Computed values

- Ga₃InTe₂S₂ (P3m1), [11̄00], [112̄0] shear strain component = +3.38%: r²SCAN+D3(BJ) (remark: without LO-TO splitting) ω_max(Γ) 304 cm^-1
- TiW₂Ga intermetallic (P4/mmm): DFT-PBEsol (remark: without LO-TO splitting) ω_max(Γ) 316 cm^-1
- Y₃ZnIn₂Al₃ intermetallic (P6̄2m): DFT-PBEsol (remark: without LO-TO splitting) ω_max(Γ) 263 cm^-1
- PbGeTe4 (I422), +1% biaxial strain in the (001) plane, other dimensions held: DFT-HSE06 (remark: without LO-TO splitting) ω_max(Γ) 182 cm^-1
- L12 Pt₃Zn, lattice fixed to that of CoPt₃: DFT-r2SCAN (remark: without LO-TO splitting) ω_max(Γ) 204 cm^-1
- Hg₂Cd₃S₄Te (Imm2), P = 2 GPa: N12 (remark: without LO-TO splitting) ω_max(Γ) 282 cm^-1
- palladium indium antimonide PdInSb (P3m1): SevenNet-l3i5 (machine-learned potential) (remark: doubtful: it relaxed to a cell whose proportions differ from the given one's by over 8%; without LO-TO splitting) ω_max(Γ) 161 cm^-1
- AuGeAs₂ (C2/m): DFT-r2SCAN (remark: without LO-TO splitting) ω_max(Γ) 254 cm^-1
- potassium sodium gold selenide KNa₂AuSe₂ (Pnnm): DFT-PBEsol (remark: without LO-TO splitting) ω_max(Γ) 238 cm^-1
- Bi₂Sb₂SSeTe₄ (Cm), -2% strain applied along the [001] axis: rVV10 (remark: without LO-TO splitting) ω_max(Γ) 200 cm^-1
- potassium sodium gold telluride KNaAu₂Te₂ (Amm2), lattice fixed to that of KNaAu₂Se₂: DFT-r2SCAN (remark: without LO-TO splitting) ω_max(Γ) 202 cm^-1
- tin nitride Sn₄N (Cmmm): MACE-MPA-0 (machine-learned potential) (remark: without LO-TO splitting) ω_max(Γ) 225 cm^-1
- TiAl₃ (titanium trialuminide) (Pmmm): PET-OMAD-S (machine-learned potential) (remark: without LO-TO splitting) ω_max(Γ) 326 cm^-1
- Rb2LiMoF6 (Fm-3m), on the lattice of K2LiMoF6: DFT-PBEsol (remark: without LO-TO splitting) ω_max(Γ) 544 cm^-1
- magnesium lutetium copper phosphide MgLuCuP₂ (P3m1): DFT-r2SCAN (remark: without LO-TO splitting) ω_max(Γ) 367 cm^-1
- Zn₂Cd₃STe₄ (R3m): PET-OMAD-S+D3(BJ) (machine-learned potential) (remark: without LO-TO splitting) ω_max(Γ) 309 cm^-1
- thallium cadmium rhodium chloride TlCdRhCl₆ (P312), (101̄0) plane strained biaxially by -1%: DFT-r2SCAN (remark: without LO-TO splitting) ω_max(Γ) 310 cm^-1
- SrAg₅ intermetallic (P6/mmm): DFT-PBEsol (remark: without LO-TO splitting) ω_max(Γ) 198 cm^-1
- MgGeO₃ (magnesium metagermanate) (C2/m): DFT-PBEsol (remark: without LO-TO splitting) ω_max(Γ) 829 cm^-1; vs experiment: MgGeO3 (R-3): highest zone-centre phonon = 722 cm⁻¹ (powder, Raman and infrared spectroscopy)
- SiO₂ (silica) (Cc), (010) plane strained biaxially by +1.6%: r²SCAN+D4 (remark: without LO-TO splitting) ω_max(Γ) 1252 cm^-1; vs experiment: unstrained SiO2 (rutile (stishovite), P42/mnm): highest zone-centre phonon = 967 cm⁻¹ (Raman scattering)
- L12 MnNi3 (Pm-3m), +2% uniaxial strain along [110], other dimensions held: DFT-PBEsol (remark: without LO-TO splitting) ω_max(Γ) 291 cm^-1
- VWRhNi intermetallic (Pmmm): DFT-r2SCAN (remark: without LO-TO splitting) ω_max(Γ) 274 cm^-1
- AlGa₃SbN₃ (Pm): DFT-r2SCAN (remark: without LO-TO splitting) ω_max(Γ) 781 cm^-1
- full-Heusler TiFe2Ge (Fm-3m): DFT-HSE06 (remark: without LO-TO splitting) ω_max(Γ) 323 cm^-1